First-principles data

trigonal HfW3O8 (P3m1, #156) by r2SCAN -> heat of formation -2.5 eV atom⁻¹
rhombohedral lithium niobite (R3m, #160) by r2SCAN+rVV10 -> heat of formation -2.6 eV atom⁻¹
orthorhombic cadmium diarsenide (Aea2, #41) by r2SCAN+rVV10 -> heat of formation -0.1 eV atom⁻¹; vs measured: CdAs2 (tetragonal, I4122): formation enthalpy -17.5 kJ/mol (298 K)
cubic Ca2Tm6CP6 (Fm-3m, #225) by r2SCAN -> heat of formation -1.4 eV atom⁻¹
WO2 (P21) by HSE06 -> heat of formation -1.9 eV atom⁻¹; vs measured: WO2 (P21/c): formation enthalpy -589.6 kJ/mol, or -2.037 eV/atom (298 K, Kubaschewski thermochemical tables)
LaAlN2 (P212121) by r2SCAN -> heat of formation -1.4 eV atom⁻¹
monoclinic BaPd5Sb4 (C2/m, #12) by r2SCAN -> heat of formation -0.5 eV atom⁻¹
monoclinic Ga2Al2Hf3Sn2O16 (C2/m, #12) by PBEsol -> heat of formation -2.6 eV atom⁻¹
rhombohedral TiNbCN (R3m, #160) by r2SCAN -> heat of formation -1.2 eV atom⁻¹
orthorhombic NaAlTi7O16 (Pmm2, #25) by B3LYP -> heat of formation -3.2 eV atom⁻¹
trigonal AgBe3AlO5 (P-3m1, #164) by r2SCAN -> heat of formation -2.6 eV atom⁻¹
cubic WPtBe4 (F-43m, #216) by r2SCAN -> heat of formation -0.2 eV atom⁻¹
Ir6Sn5Bi (P-6) by r2SCAN -> heat of formation -0.1 eV atom⁻¹
cubic TiOS (P2_13, #198) by r2SCAN+rVV10 -> heat of formation -2.4 eV atom⁻¹
monoclinic Ta7O16(BO3) (Pm, #6) by HSE06 -> heat of formation -2.9 eV atom⁻¹
monoclinic Pd6BH2 (C2/m, #12) by r2SCAN -> heat of formation -0.2 eV atom⁻¹